DFT results

Q: What does DFT (PBEsol) give for rhombohedral Ga5 In1 N6 (R3, no. 146)?
A: The average volume per atom is 12.0 Å³ per atom.

Q: What does DFT (PBEsol) give for cubic B12 Gd1 (Fm-3m, no. 225)?
A: The average volume per atom is 8.0 Å³ per atom.

Q: What does DFT (PBEsol) give for rhombohedral BiAlO3 (R3c, no. 161)?
A: The average volume per atom is 11.0 Å³ per atom.

Task: estimate the DFT (PBE) result for LaY2LuO6 (P3m1) (+1.5% uniaxial strain along [0001]).
Answer: average volume per atom 14.3 Å³ per atom

Q: What does GFN1-xTB (tight binding) give for trigonal Mo3 Re1 S6 Se2 (P3m1, no. 156) (remark: doubtful: it relaxed to a cell whose proportions differ from the given one's by over 8%)?
A: The average volume per atom is 18.2 Å³ per atom.

Task: estimate the DFT (PBE) result for orthorhombic B2 Mn2 Nd1 (Fddd, no. 70).
Answer: average volume per atom 13.5 Å³ per atom

Q: What does vdW-DF-cx give for rhombohedral Ge1 N2 Zn1 (R3m, no. 160) (at 15 GPa)?
A: The average volume per atom is 10.9 Å³ per atom.
As measured, Ge1 N2 Zn1 (Pna21) at ambient pressure has a volume of 11.40 Å³/atom (diffraction).

Task: estimate the DFT (PBEsol) result for orthorhombic B2 Co1 Fe2 Mn1 (Cmm2, no. 35).
Answer: average volume per atom 8.5 Å³ per atom

Q: What does MACE-MPA-0 (machine-learned potential) give for cubic K2ReBr6 (Fm-3m, no. 225) (+2% biaxial strain in the (111) plane) (remark: not the ground state)?
A: The average volume per atom is 35.1 Å³ per atom.
Experimentally, unstrained K2ReBr6 (Fm-3m) has a volume of 31.65 Å³/atom (diffraction).

Task: estimate the DFT-LDA result for trigonal La1 O3 Y1 (P-3m1, no. 164) (+1.6% biaxial strain in the (0001) plane).
Answer: average volume per atom 14.4 Å³ per atom

Q: What does DFT (PBE) give for orthorhombic Nb1 O8 W2 (Cmmm, no. 65)?
A: The average volume per atom is 11.9 Å³ per atom.

Task: estimate the rigid-ion Morse (force field) result for rhombohedral Mg1 O6 Zn5 (R3, no. 146) (at 4 GPa).
Answer: average volume per atom 11.4 Å³ per atom

Task: estimate the EAM (force field) result for TiCo2Pd (P4mm).
Answer: average volume per atom 13.7 Å³ per atom

Q: What does CHGNet 0.3.0 (machine-learned potential) give for tetragonal Ba2 O6 Pb1 Ti1 (P4/mmm, no. 123) (at 8 GPa)?
A: The average volume per atom is 13.9 Å³ per atom.

Q: What does rev-vdW-DF2 give for rhombohedral Ag1 Al2 Cu5 (R-3m, no. 166)?
A: The average volume per atom is 13.3 Å³ per atom.

Task: estimate the DFT (PBEsol) result for Pd3Fe (C2/m).
Answer: average volume per atom 14.0 Å³ per atom

Task: estimate the DFT (PBEsol) result for trigonal B1 Ga5 P6 (P3m1, no. 156).
Answer: average volume per atom 18.7 Å³ per atom

Q: What does SevenNet-l3i5 (machine-learned potential) give for tetragonal O4 Sc1 Ta1 (P-4m2, no. 115)?
A: The average volume per atom is 10.8 Å³ per atom.

Task: estimate the PBEsol+D3(BJ) result for tetragonal Al1 Ga2 In1 P4 (P-4m2, no. 115).
Answer: average volume per atom 21.2 Å³ per atom

Q: What does DFT (PBEsol) give for tetragonal Hf1 O6 Pb2 Ti1 (I4mm, no. 107)?
A: The average volume per atom is 13.2 Å³ per atom.

Task: estimate the DFT (PBEsol) result for rock-salt TiN (Fm-3m) (-3% uniaxial strain along [001]).
Answer: average volume per atom 9.1 Å³ per atom
In the lab, unstrained TiN (Fm-3m) shows a volume of 9.49 Å³/atom (diffraction).

Task: estimate the DFT (PBE) result for monoclinic Mg1 N8 Si2 Sn2 Zn3 (C2, no. 5).
Answer: average volume per atom 12.2 Å³ per atom

Task: estimate the DFT (PBE) result for rhombohedral ordered Sc0.8Al0.2N (R-3m, no. 166) (+1% biaxial strain in the (0001) plane).
Answer: average volume per atom 11.1 Å³ per atom

Q: What does CHGNet 0.3.0 (machine-learned potential) give for tetragonal ordered InP0.5As0.5 (P-4m2, no. 115)?
A: The average volume per atom is 28.0 Å³ per atom.